Calculated properties

1. titanium dioxide(010) slab [Pnma, #62], 9.2 Å film: r2SCAN valence band maximum below the vacuum level 7.7 eV [experiment: TiO2 (phase not stated): ionisation energy = 7.3 eV]
2. ZrSSe [Cm], sheet, 2 layers: LDA (remark: doubtful) valence band maximum below the vacuum level 6.3 eV
3. BiNaSe$_{2}$(001) slab [Fd$\bar{3}$m, #227], 12.1 Å film: HSE06@PBE valence band maximum below the vacuum level 5.3 eV
4. Si2N2O [Cmc21], (010) surface, 5.5 Å film: LDA valence band maximum below the vacuum level 6.6 eV
5. AlN [Fm-3m], (110) surface, 10.0 Å film: LDA valence band maximum below the vacuum level 4.8 eV [experiment: AlN (P63mc): ionisation energy = 9.5 eV (air-exposed epitaxial film, unchanged after sputter and anneal, synchrotron ARUPS)]
6. SnAsSe$_{3}$, two-dimensional crystal: PBE valence band maximum below the vacuum level 5.3 eV
7. stishovite (silica) [P4$_{2}$/mnm, #136], (100) surface plane, 10.5 Å film: HSE06@PBE valence band maximum below the vacuum level 10.0 eV [experiment: SiO2 (amorphous): ionisation energy = 9.4 eV]
8. germanium carbide, neutral C-on-Ge antisite defect (CGe) in a sheet, 32-atom cell: r2SCAN valence band maximum below the vacuum level 5.0 eV
9. TiGeO$_{4}$(010) slab [Cmmm, #65], 16.3 Å film: PBEsol valence band maximum below the vacuum level 7.7 eV
10. LiInS2, (11-20) film, about 8 Å thick (on the ordered crystal's own axes), with Se for the outermost S: PBEsol valence band maximum below the vacuum level 6.2 eV
11. SnSiGe2 [R3m], (11-20) surface, 8.4 Å film, hydrogen-capped: PBE valence band maximum below the vacuum level 4.6 eV
12. 2H-gallium(II) sulfide, two-dimensional crystal, 2 layers: HSE06@PBE valence band maximum below the vacuum level 6.5 eV [experiment: GaS (P63/mmc): ionisation energy = 6.5 eV]
13. cuprite (cuprous oxide), (111) surface plane, 4.9 Å film: PBEsol valence band maximum below the vacuum level 5.2 eV [experiment: ionisation energy = 5.78 eV ((111) face, 90 K, 6 eV laser photoemission)]
14. wurtzite gallium phosphide(10$\bar{1}$0) slab [P6$_{3}$mc, #186], 10.0 Å film: HSE06@PBE valence band maximum below the vacuum level 5.7 eV [experiment: GaP (F-43m): ionisation energy = 6.01 eV]
15. indium sulfide [R$\bar{3}$m, #166], two-dimensional crystal, 2 layers: LDA valence band maximum below the vacuum level 6.8 eV
16. aluminum arsenide, thin film exposing the (110) face, about 14 Å thick, with P for the outermost As: PBEsol valence band maximum below the vacuum level 5.4 eV
17. cubic potassium hexafluorosilicate(110) slab [Fm$\bar{3}$m, #225], 11.4 Å film: HSEsol valence band maximum below the vacuum level 9.9 eV
18. wurtzite cadmium sulfide(10$\bar{1}$0) slab [P6$_{3}$mc, #186], 10.9 Å film: revPBE valence band maximum below the vacuum level 5.9 eV [experiment: CdS (P63mc): ionisation energy = 7.26 eV (photoemission)]
19. zincblende SiGe(110) slab, 9.8 Å film, hydrogen-capped: PBE valence band maximum below the vacuum level 4.5 eV
20. cotunnite-type thorium disulfide(001) slab, 17.1 Å film: PBEsol valence band maximum below the vacuum level 5.1 eV
21. SnPb$_{6}$GeI$_{16}$, two-dimensional crystal: PBE+D3 valence band maximum below the vacuum level 5.9 eV
22. indium nitride(11$\bar{2}$0) slab, 7.1 Å film: PW91 valence band maximum below the vacuum level 5.4 eV
23. TiSSe [P$\bar{3}$m1, #164], two-dimensional crystal, 3 layers: PBE+D3(BJ) (remark: doubtful) valence band maximum below the vacuum level 5.9 eV
24. 4H-silicon carbide(10$\bar{1}$0) slab, 8.0 Å film, hydrogen-capped: PBEsol valence band maximum below the vacuum level 5.0 eV
25. tetragonal strontium hafnate(100) slab, 5.7 Å film: PBEsol valence band maximum below the vacuum level 5.4 eV
26. BAlN$_{2}$(010) slab [Pmn2$_{1}$, #31], 10.1 Å film: PBEsol valence band maximum below the vacuum level 4.7 eV
27. tetragonal germanium dioxide(100) slab, 8.9 Å film: HSE06 valence band maximum below the vacuum level 9.8 eV
28. Ga3AlN4 [Cm], (010) surface, 6.3 Å film: LDA valence band maximum below the vacuum level 6.1 eV
29. zincospiroffite (Zn$_{2}$Te$_{3}$O$_{8}$), (001) surface plane, 5.8 Å film: PBE valence band maximum below the vacuum level 5.8 eV
30. AlGaN$_{2}$(11$\bar{2}$0) slab [P3m1, #156], 4.8 Å film: PBE valence band maximum below the vacuum level 5.4 eV
31. yttrium oxide(0001) slab [R$\bar{3}$c, #167], 7.5 Å film: HSE06@PBE valence band maximum below the vacuum level 5.4 eV
32. rocksalt lithium chloride(110) slab [Fm$\bar{3}$m, #225], 3.6 Å film: MS2 valence band maximum below the vacuum level 7.3 eV